First-principles data

YbIn2Te3 (I4/mmm) by PBEsol → PBEsol bandgap without the f bands for the valence state in the Hubbard-I approximation 0.0 eV
ordered Sn0.5Ge0.5I2 (P2_1) by DD-RSH-CAM with spin-orbit coupling → calculated band-gap energy 1.67 eV
LiBeP (P-6m2) by HSE06 → atomic volume 14.8 A^3/atom [lab value: LiBeP (P4/nmm): volume 13.15 Å³/atom (diffraction)]
ThNiSi (I4_1md) by r2SCAN, for the best-conducting or the mean polarisation (remark: above a zero of ε1 at 0.68 eV that is too damped to count) → lowest plasmon energy for the most conductive or the average polarisation 15.11 eV
NaBiP2Se6 (Pc) by r2SCAN → total magnetic moment per atom 0.00 μB per atom
SrTiCl6 (P42/m) by r2SCAN+rVV10 → total magnetic moment per atom 0.00 μB per atom
K2HgSe2 (I4/mmm) by HSE06 → calculated minimum direct energy gap 2.66 eV
Tl2SrF4 (I4/mmm) by HSE06 → εs 9.1
Ga5Te6Cl3 (Pm) by r2SCAN+rVV10 → VB1–VB2 splitting at the VBM 1.44 eV, minimum energy separation to the next conduction band for states near the CBM 0.09 eV, minimum splitting between the top two valence bands near the VBM 1.23 eV, lightest in-plane hole effective mass 0.26 mₑ, in-plane hole effective mass anisotropy (max/min) 56.6
Co3ZnN (Pm-3m) by r2SCAN → current polarization (j_↑ − j_↓)/(j_↑ + j_↓) 34 %, minimum directional plasma frequency 3.55 eV, ωp (maximum over directions) 3.55 eV, bulk resistivity times mean free path, ρ0λ 13.9 10⁻¹⁶ Ω m², best-axis resistivity scaling figure of merit ρ0 × λ 13.9 10⁻¹⁶ Ω m², resistivity–mean free path product along the least favorable axis 13.9 10⁻¹⁶ Ω m²
AcPt3 (Pm-3m) by PBEsol → ΔHf -0.67 eV per atom
CsCuZrSe3 (Cmcm) by r2SCAN → ρ 5.37 g/cm³, cohesive energy of the solid 4.32 eV per atom
Ca2Zn6Ge3 (P-62m) by r2SCAN, from the optical spectrum → ħω_p (Drude) 3.09 eV
YPtSi (I4_1md) by r2SCAN with spin-orbit coupling → r2SCAN average energy separation of spin-split bands at the Fermi level 152 meV
RbPtAs (P2_13) by r2SCAN → minimum over directions of the r2SCAN phonon-limited resistivity ρ at 300 K 46.34 μΩ·cm, maximum-to-minimum directional resistivity ratio from the r²SCAN functional 1, r2SCAN electron-phonon resistivity at 77 K in the Ziman approximation 8.19 μΩ·cm, r2SCAN phonon-limited TCR at 300 K 0.356 % per K, r2SCAN Drude scattering time τ at 300 K 17.9 fs, plasma energy ħω_p (r2SCAN) 2.43 eV
BiB3O6 (C2) by r2SCAN → electronic contribution to the dielectric constant 3.85 [lab value: electronic permittivity 2.9 (monoclinic, single crystal, along b, 300 K, polarized IR reflectivity)]
Sr2ZrO4 (Pbca) by DD-r2SCANH with spin-orbit coupling → Eg^dir − Eg (DD-r2SCANH) 0.06 eV
RbBr3 (P4/mmm) by r2SCAN+rVV10 → ρ 3.33 g/cm³, energy relative to competing phases 77 meV/atom, cohesive energy of the solid 2.30 eV per atom
CaAl2Se4 (Cccm) by r2SCAN → total magnetic moment per atom 0.00 μB per atom
SrTi2SnO6 (R3m) by r2SCAN with independent particles and HSE06's gap, at long wavelengths → zero-frequency birefringence at the independent-particle level 0.142, zero-frequency IPA refractive index n(0) 2.38
UReB2 (Pnma) by r2SCAN → ρ 14.75 g/cm³, energy relative to competing phases 4 meV/atom, cohesive energy of the solid 6.83 eV per atom, density of states at the Fermi energy 0.45 per eV per atom
LuPdZn (P-62m) by r2SCAN → ρ 10.35 g/cm³, energy relative to competing phases 15 meV/atom, cohesive energy of the solid 4.05 eV per atom, density of states at the Fermi energy 0.68 per eV per atom
AlGeTe (R-3m) by HSE06 → calculated band-gap energy 1.13 eV
PbV2O6 (R3) by r2SCAN → ΔHf -2.26 eV per atom [lab value: PbV2O6 (Pnma): formation enthalpy -1842 kJ/mol (room-temperature solution calorimetry)]
AuI (Cmme) by r2SCAN → total magnetic moment per atom 0.00 μB per atom
CsLuO2 (Ima2) by r2SCAN → atomic volume 22.7 A^3/atom
Ru2TiSb (I4/mmm) by r2SCAN (remark: the magnetic order is undecided) → total magnetic moment per atom 0.25 μB per atom
Cs3TlCl4 (Fmm2) by r2SCAN → atomic volume 40.9 A^3/atom
Li3SrGeN2 (P2_1/m), wavelength: 633, thickness: 10 by r2SCAN+rVV10 → smallest principal value of ħω_p 0.40 eV, transparency bandwidth above the lowest plasmon energy 0.80 eV, reflectance R at λ = 633 nm 34 %, localized surface plasmon resonance quality factor −ε1/ε2 at 633 nm 0.00, L* value 54, a* 14
Rb2TaO3(OH) (Cm) by DD-r2SCANH with spin-orbit coupling → calculated band-gap energy 5.17 eV
Mg(IO3)2 (P3) by r2SCAN+rVV10 → highest Γ-point phonon frequency without LO–TO splitting 825 cm^-1, phonon frequency ω of the strongest Raman-active mode with 700 < ω < 1400 cm⁻¹ 774 cm^-1, dS/dΩ of the strongest Raman line within 700–1400 cm⁻¹ 688.1 10⁻⁹ per cm and steradian, total Raman scattering efficiency in the 700–1400 cm⁻¹ range (excluding LO modes) 1314.3 10⁻⁹ per cm and steradian, area of the dominant Raman band in the 700–1400 cm⁻¹ window normalised to the whole-spectrum area 25 %
L-SbOF by r2SCAN+D3 → ΔHf -1.92 eV per atom